DFT results

Formula & Space group & System & experiment & Theory & Volume per atom [Å3/atom] \\
\hline
hexagonal NbB$_2$ & - & +0.5% uniaxial deformation along [1$\bar{1}$00] & - & GGA-PBE & 9.3 \\
BiSnCuAu & P2/m & - & - & GGA-PBE & 22.9 \\
Pb$_2$TeS & P4/mmm & P = 1 GPa & - & WC & 29.8 \\
TaNaS$_3$ & R3c & - & - & r²SCAN & 21.3 \\
KCl & - & - & volume 30.94 Å³/atom (diffraction) & GGA-PBEsol & 30.5 \\
TiHfSrBaO$_6$ & P4$_2$/mmc & - & - & GGA-PBEsol & 13.1 \\
In$_4$PAs$_3$ & P$\bar{4}$3m & -0.8% uniaxial deformation along [111] & - & GFN1-xTB (tight binding) & 27.6 \\
AgBiO2 & P4mm & at 1.5 GPa & - & GGA-PBE & 15.9 \\